DFT results

DFT-HSE06 gives Sr2Au2BiSb (P-4m2) a volume of 29.4 Å³/atom. DFT-PBEsol predicts that RhZr (Pm-3m) has a volume of 17.2 Å³/atom. In experiments on it, the volume is 17.89 Å³/atom (diffraction). DFT-HSE06 gives CuHf2P3 (P-4m2) a volume of 16.5 Å³/atom. DFT-r2SCAN predicts that KHfF5 (Immm) (remark: doubtful: two programs disagree under PBEsol) has a volume of 20.0 Å³/atom. optB88-vdW predicts that ZrIr2Zn (Fm-3m) has a volume of 16.0 Å³/atom. PET-MAD-S 1.6 (machine-learned potential) gives titanium monosilicide (TiSi) (P4/mmm) a volume of 14.4 Å³/atom. rMS-RPBEl predicts that LaCuAl2Ga (I4mm) (+3% biaxial strain parallel to (001)) has a volume of 20.0 Å³/atom. AM05 predicts that CaZnIn5 (P4/mmm) has a volume of 24.4 Å³/atom.